Calculated properties

Task: estimate the PBE0 result for Ga3PAs2 (space group I-4m2, No. 119) ((001) biaxial strain, ε_∥ = +2.4%, ε_⊥ = 0).
Answer: computed band gap 1.8 eV

Q: What does r2SCAN give for fluorite-type cobalt disilicide (+3% equibiaxial strain in (110))?
A: The electron-phonon coupling constant λ is 0.517 and the electrons' mean free path at 300 K is 8.409 nm.

Q: What does r2SCAN give for Zn3RuY4 (space group P4/mmm, No. 123)?
A: The resistivity from phonons at 300 K (in the basal plane) is 39.73 μΩ cm, the resistivity from phonons at 300 K (along c) is 48.21 μΩ cm, the electron-phonon coupling constant λ is 0.558 and the electrons' mean free path at 300 K is 3.959 nm.

Task: estimate the HSE06 result for Ba2SrCa3Mg6 (space group C2/m).
Answer: volume 36 Å³ per atom

Q: What does LDA give for c-indium oxide (+3% equibiaxial strain in (111))?
A: The computed band gap is 0.8 eV.
When unstrained In2O3 (Ia-3) is measured, the optical gap is 3.7 eV (roughly, the onset of strong absorption, above a weak onset, at an unstated temperature).

Task: estimate the PBEsol result for Cu3Ba2S5 (space group Cmmm, No. 65).
Answer: lattice constant a 4.582 Å, lattice constant b 23.40 Å, lattice constant c 4.295 Å, density 4.512 g/cm³, mean distance to the nearest neighbour 2.412 Å and shortest distance from S to its first shell of neighbours 2.208 Å

Q: What does PBEsol give for SrClBr (space group P21/m, No. 11)?
A: The volume is 32 Å³ per atom.

Task: estimate the MACE-MPA-0 (machine-learned potential) result for Sr3BaTe4 (space group P4/mmm, No. 123).
Answer: bulk modulus 33 GPa